First-principles data

Si2W2Zr (I4/mmm) was studied in SevenNet-l3i5 (machine-learned potential) (remark: without LO-TO splitting), where its ω_max(Γ) equals 467 1/cm.

AuCl4Sc (C2/m) (external pressure of 6 GPa) was studied in PBE+D3(BJ) (remark: without LO-TO splitting), where its ω_max(Γ) equals 334 1/cm.

Within GFN1-xTB (tight binding), B7N8Sb (Amm2) (remark: without LO-TO splitting) is found to have an ω_max(Γ) of 1539 1/cm.

In experiments on MgCO3 (R-3c), the highest zone-centre phonon is 1446 cm⁻¹ (single crystal, Raman). magnesite (magnesium carbonate) (R-3c) was studied in GGA-PBE (remark: without LO-TO splitting), where its ω_max(Γ) equals 1416 1/cm.